Computed values

Formula; Symmetry; System; experimental value; Theory; Remark; Result
WMo; Cmme; -; -; r²SCAN; -; "average DOS within approximately ±0.2 eV of the Fermi level 0.488 states/eV per atom; avg. Fermi velocity v_F 7.902 10⁵ m/s"
monoclinic CdZn2O3(100); C2; 15.3 Å film; -; PBE; -; "nearest-neighbor distance averaged over all atoms 2.008 Å; height difference between the highest and lowest nuclei in the film 13.57 Å; shortest interatomic distance d_min 1.884 Å"
CaAg; -; (001)-oriented slab, about 14 Å thick, with Au for the outermost Ag; -; PBEsol+D3(BJ); -; average DOS within approximately ±0.2 eV of the Fermi level 0.602 states/eV per atom
BaCr2As2; I4/mmm; (101) surface, 11.5 Å film; -; LDA; "not the ground state; doubtful: it includes the strain energy of another functional's geometry"; γ_surf 1.27 J/m2
Pb2SeTe; R-3m; (11-20) surface, 8.9 Å film; -; PBEsol; -; E_vac − E_VBM 4.76 eV
beta-gallium(III) nitride(110); -; 6.4 Å film; GaN (P63mc): electron affinity 4.1 eV (n-type); HSE06@PBE; -; electron affinity (EA) 4.03 eV
trigonal niobium subcarbide; P-3m1; vanadium dopant on a Nb site, 1 in 18; -; PBE; -; "unit cell dimension a 3.122 Å; lattice parameter c 4.969 Å; avg. dopant–NN distance (3 neighbors) 2.098 Å; volume change per atom -1.119 %"
orthorhombic NbMoSe4; Pmmn; freestanding sheet, 4 layers; -; vdW-DF2; -; average DOS within approximately ±0.2 eV of the Fermi level 0.626 states/eV per atom
orthorhombic Fe2Pt3Ni3; Pmm2; -; -; r²SCAN; -; "average DOS within approximately ±0.4 eV of the Fermi level 0.588 states/eV per atom; DOS spin polarization near E_F -51.23 %; maximum local spin moment 3.395 μB"
rhombohedral TlGaSeTe; R3m; Bi dopant on a Te site, 1 in 7; -; r²SCAN+D3(BJ); doubtful; substitution energy 1.08 eV
tetragonal SrBaRhO4; I4mm; -; -; PBE; doubtful; "DOS spin polarization near E_F -23.74 %; maximum local spin moment 0.362 μB"
Zr2Sn2S4TeSe3; -; freestanding sheet; -; revPBE; -; ΔH_f -0.85 eV atom⁻¹
tetragonal Mg2SnSiN4; I-4; -; -; PBE0@PBE; -; "theoretical maximum gap around the Fermi energy 4.221 eV; theoretical energy gap between occupied and unoccupied states 4.221 eV"
MgO; Pm-3n; -; MgO (rocksalt, Fm-3m): band gap 7.67 eV (direct); HSE06@PBE; -; theoretical band-gap energy 4.45 eV
monoclinic SnPtS4; P2/m; under -2.25% of biaxial strain in the (001) plane ({10-10} on the underlying hexagonal axes); -; r²SCAN+rVV10; -; "theoretical maximum gap around the Fermi energy 0.724 eV; theoretical energy gap between occupied and unoccupied states 0.724 eV"
W2B; I4/mcm; (101) surface, 3.6 Å film; -; SevenNet-l3i5 (machine-learned potential); -; γ_surf 3.90 J/m2
monoclinic Cd6SeTe5; Cm; -; -; LDA; -; electron band mass 0.05 m_0
monoclinic In2Ga2AlP5(010); Cm; 6.0 Å film; -; r²SCAN; -; E_vac − E_VBM 5.60 eV
monoclinic Mg4ZnCdO6; C2/m; -; -; PBEsol; -; electron band mass 0.28 m_0
B3 aluminium arsenide; -; -; bulk modulus 77 GPa (zincblende); PET-OMAD-S (machine-learned potential); -; incompressibility 68 GPa
CoPdGe2; Pmn21; -; -; r²SCAN; -; average DOS within approximately ±0.2 eV of the Fermi level 0.329 states/eV per atom
monoclinic Bi7Sb; C2/m; close pair; -; LDA; doubtful: it includes the strain energy of another functional's geometry; defect–defect interaction energy (negative if attractive) 0.006 eV
monoclinic HfPtS4; P2/m; freestanding sheet, 2 layers; -; PW91; doubtful: the cells may differ in a second way, such as a distortion that only some of them made, so their differences needn't come from the stated change; E_vac − E_VBM 6.25 eV
γ-gallium(II) selenide; -; freestanding sheet, 2 layers; -; PBE+D3; -; electron band mass 0.14 m_0
orthorhombic IrPtGeSi(010); Pmc2_1; 12.2 Å film; -; r²SCAN+SOC; -; workfunction 4.87 eV
monoclinic Ge2STe(010); Cm; 10.0 Å film; -; TPSS; -; electron affinity (EA) 4.08 eV
rhombohedral Ru2CoNiAl4; R-3m; neutral Co-on-Al antisite (8-fold site), 32-atom cell, from the pure elements; -; MACE-MPA-0 (machine-learned potential); -; defect formation energy 2.10 eV
rhombohedral Ba4Ti3SnO12; R3m; -; -; PBEsol; doubtful: it includes the strain energy of another functional's geometry; ΔH_f -2.96 eV atom⁻¹
Sn2S3Se; Imm2; Br substituting for Se, 1 in 4; -; revPBE; -; "theoretical maximum gap around the Fermi energy 0.681 eV; theoretical energy gap between occupied and unoccupied states 0.000 eV"
FeB-type titanium monoboride; -; -; a = 6.12, b = 3.06, c = 4.56 Å (diffraction, on the paper's own axes), density 4.5 g/cm³; PBEsol; -; "unit cell dimension a 6.063 Å; lattice parameter b 3.033 Å; lattice parameter c 4.528 Å; crystal density 4.680 g/cm³; nearest-neighbor distance averaged over all atoms 2.070 Å; shortest interatomic distance d_min 1.804 Å"
orthorhombic W2Mo(100); Cmmm; 9.0 Å film; -; r²SCAN; -; theoretical band-gap energy 0.00 eV
In2AlN3; Cmc21; -; -; PET-MAD-S 1.6 (machine-learned potential); -; ΔH_f -0.62 eV atom⁻¹